Simulation summary

ordered Mg0.75Cd0.25Te in P-43m, No. 215, under 2 GPa pressure; r2SCAN+D3(BJ); calculated smallest direct gap 2.554 eV [measured: Mg0.75Cd0.25Te (alloy, F-43m): band gap = 2.8 eV (film)]
Al2InScN4 in P-4m2, No. 115, (100)-plane biaxial strain: +1.2%; DSH; calculated smallest direct gap 3.338 eV